DFT (LDA) gives orthorhombic nickel monoboride [Cmcm] (-1.5% strain applied along the [001] axis) a calculated bandgap of 0.00 eV. In the lab, unstrained NiB (Cmcm) shows a band gap of 0 eV (metallic, no gap).

DFT-PBE gives monoclinic CuGaO4Si [Cc] (+3% isotropic strain within the (001) plane) a calculated bandgap of 0.86 eV.

DFT-r2SCAN predicts that MoSeTe [P-3m1] (-3.6% biaxial strain in the (0001) plane) has a calculated bandgap of 0.59 eV.

HSE06@PBE predicts that monoclinic Al3GaN4 [Pm] has a calculated bandgap of 4.87 eV. When Al3GaN4 (alloy, P63mc) is measured, the band gap is 5.2 eV (film, doped, 295 K, photoluminescence).

MS2 gives trigonal titanium(IV) oxide [P3221] a calculated bandgap of 3.99 eV. As measured, TiO2 (phase not stated) has a band gap of 3.05 eV (at T above 800 K).

DFT-r2SCAN predicts that a two-dimensional structure of tellurium(I) iodide (under an in-plane biaxial strain of +1.5%) has a calculated bandgap of 1.11 eV.

DFT-PBEsol predicts that B2 caesium chloride (+1.5% isotropic strain within the (110) plane) has a calculated bandgap of 4.73 eV. When unstrained CsCl (Pm-3m) is measured, the band gap is 8.3 eV.

PBE+U predicts that tetragonal tin(IV) oxide [I41/amd] (in the unit cell of TiO2) has a calculated bandgap of 3.41 eV. As measured, SnO2 (phase not stated) has a band gap of 3.5 eV (approximate value, undoped n-type).

HSE06@PBE gives orthorhombic ditantalum pentoxide [Pmm2] (+1% strain applied along the [001] axis) a calculated bandgap of 3.88 eV. In the lab, unstrained Ta2O5 (phase not stated) shows a band gap of 4.0 eV.

DFT-r2SCAN gives ZrGeSiO6 [P2] (at 5 GPa) a calculated bandgap of 5.29 eV.

DFT-PBE predicts that trigonal HfN3RuTi [P3m1] (in the unit cell of HfZrTiN3) has a calculated bandgap of 0.00 eV.

GW (G₀W₀@PBE) predicts that YSeH [P-6m2] (-1.2% uniaxial strain along [11-20]) has a calculated bandgap of 2.45 eV.